DFT results

DFT (LDA) gives ordered Mg0.5Cd0.25Hg0.25Se(11-20) surface in P3m1, #156 (d_slab = 8.6 Å) an electron affinity of 4.52 eV.

hybrid DFT (HSE06) gives Sc2ZnN(001) surface in Cmcm, #63 (d_slab = 8.8 Å) a work function of 3.46 eV.

DFT (r2SCAN) predicts that YMnGe(100) surface in P4/nmm, #129 (d_slab = 11.8 Å) (remark: doubtful) has a surface energy of 1.52 J/m².

DFT (PBEsol) predicts that CsTlZn2Sb2(11-20) surface in P-3m1, #164 (d_slab = 4.5 Å) has a calculated smallest direct gap of 1.079 eV.

r2SCAN+SOC predicts that a neutral vacancy on the tellurium sublattice (V_Te) in Ti2Te in I4/mmm, #139 (supercell of 27 atoms, under titanium-rich conditions) (remark: doubtful: it includes the strain energy of another functional's geometry) has a defect formation energy of 2.36 eV.

DFT (r2SCAN) predicts that a substitutional silver impurity at the tantalum site (Ag_Ta) in L12 TaRh3 in Pm-3m, #221 (site fraction 1/8) has a density of states within about 0.4 eV of the Fermi level of 0.692 states/eV per atom.

TM gives a substitutional indium impurity at the magnesium site (In_Mg) in MgTaPd6 in P4/mmm, #123 (site fraction 1/4) a density of states within about 0.4 eV of the Fermi level of 0.451 states/eV per atom.

DFT (LDA) predicts that VS(11-20) surface in P-6m2, #187 (d_slab = 10.9 Å) has a calculated band gap of 0.00 eV.

optB88-vdW gives the (10-10) surface of Zr6CuTe2 in P-62m (6.6 Å film) a density of states within about 0.2 eV of the Fermi level of 1.516 states/eV per atom.

PET-OMat-S (machine-learned potential) predicts that In substituting for Al (site 2 of 2) in Ga2AlAs3 in R3 (1 in 4) has a substitution energy of 0.60 eV.

Experimentally, bulk Cs2AgFeCl6 (Fm-3m) has a band gap of 1.55 eV. HSEsol predicts that cubic Cs2AgFeCl6(110) surface (d_slab = 14.3 Å) (remark: not the ground state) has a calculated band gap of 2.02 eV.

r2SCAN+SOC predicts that a neutral Ir vacancy in HfIr3B4 in P-3 (48-atom cell, from the pure elements) (remark: doubtful: it includes the strain energy of another functional's geometry) has a defect formation energy of 2.33 eV.

rVV10 predicts that Hf3VS4Se4 in Pm, #6 has a net moment of 0.09 μB per atom.

r2SCAN+rVV10 predicts that a neutral interstitial boron atom (B_i) in Ca2Au3Zn4Sn in P-4m2, #115 (pure-element reservoirs, 30-atom supercell) has a defect formation energy of 2.17 eV.

MACE-MPA-0 (machine-learned potential) predicts that LaCuCoP2 in I-4m2, #119 (remark: doubtful: it relaxed to a cell whose proportions differ from the given one's by over 8%) has a bulk modulus of 102 GPa.

vdW-DF-C09 predicts that a slab cut parallel to the (100) plane of TiCo2Al (approximately 9 Å thick, indexed in the ordered unit cell, with Mg on the outermost Al sites) (remark: doubtful: the cells may be in different spin or electronic states, so their differences needn't come from the stated change) has a density of states within about 0.2 eV of the Fermi level of 0.891 states/eV per atom.

optB88-vdW predicts that Mg4CuZn(100) surface in I422, #97 (d_slab = 16.4 Å) has a work function of 3.78 eV.

r2SCAN+rVV10 gives a neutral Zn-on-Y antisite in Y2CoZn in Fm-3m (32-atom cell) a density of states within about 0.4 eV of the Fermi level of 0.620 states/eV per atom, a spin polarisation near the Fermi level of -0.98 %, a net spin moment of the cell of 5.2 μB and a largest spin moment on one atom of 1.557 μB.

HISS gives the (100) surface of NaLi2CrO4 in I-42m (12.5 Å film) (remark: doubtful: this k-mesh is coarse for a metal) an electron affinity of 4.48 eV.

hybrid DFT (HSE06) gives a (100) film of Sr2NiO3Cl (about 8 Å thick, with V for the outermost Ni) an electron affinity of 2.93 eV.

DFT (r2SCAN) gives a neutral W-on-Mo antisite in WMoRu5Co in Amm2 (32-atom cell, from the pure elements) a defect formation energy of -0.01 eV.

HSE03 gives BaMnN3(100) surface in Cmcm, #63 (d_slab = 8.3 Å) (remark: doubtful: this k-mesh is coarse for a metal) a work function of 3.64 eV.

DFT (PBEsol) predicts that a neutral vacancy on the strontium sublattice (V_Sr) in Sr2InSbO6 in C2/m, #12 (cell size N_atoms = 30) has a net spin moment of the cell of 1.959 μB and a largest spin moment on one atom of 0.207 μB.

optB88-vdW gives a substitutional selenium impurity at the sulfur site (Se_S) (site 2 of 8) in ordered Hf0.8Zr0.2S1.6Te0.4 in P3m1, #156 (site fraction 1/24) (remark: doubtful: it includes the strain energy of another functional's geometry) a substitution energy of 0.60 eV.